1. Na2HOCl in P21/m: DFT (r2SCAN) one-third of the trace of the high-frequency dielectric tensor 2.344, direction-averaged n(0) 1.531
2. RbAlSiO₄ in I4̄, no. 82: PET-MAD-S 1.6 (machine-learned potential) (remark: doubtful: the cell is unstable against strain in DFT) elastic constant C11 141.7 GPa, elastic constant C12 12.69 GPa, elastic constant C13 47.16 GPa, elastic constant C33 104.8 GPa, elastic constant C44 -16.05 GPa
3. Th2N2Se in P-3m1: DFT-PBEsol (remark: without LO-TO splitting) ω_max(Γ) 484 cm-1
4. MnSbO₂I in P2₁/m, no. 11: hybrid DFT (HSE06) (remark: not the ground state) formation enthalpy -1.33 eV per atom
5. Ruddlesden-Popper Ba₂ZrO₄ in I4/mmm, no. 139, -1% [100] uniaxial strain: DFT-PBEsol cell volume per atom 16.5 Å^3/atom; vs experiment: unstrained Ba2ZrO4 (I4/mmm): volume = 17.16 Å³/atom (diffraction)
6. Al₄NPAs₂ in I4̄, no. 82: DFT-PBEsol elastic constant C33 134.7 GPa, elastic constant C44 67.76 GPa, isotropic Poisson ratio (VRH) 0.280, estimated Vickers hardness (empirical correlation) 7.594 GPa, longitudinal acoustic velocity (polycrystalline average) 6.915 km/s, transverse elastic wave velocity in the polycrystal 3.825 km/s
7. Mg3SSe2 in Immm: r2SCAN+rVV10 theoretical minimum vertical band gap 2.655 eV
8. Hf₃GeO₈ in I4̄2m, no. 121: DFT (r2SCAN) static dielectric constant κ 22.2